Simulation summary

matlockite-type calcium hydride chloride; r²SCAN+rVV10; E_form: -1.81 eV atom⁻¹; vs measured: formation enthalpy = -504.2 kJ/mol (at 298 K)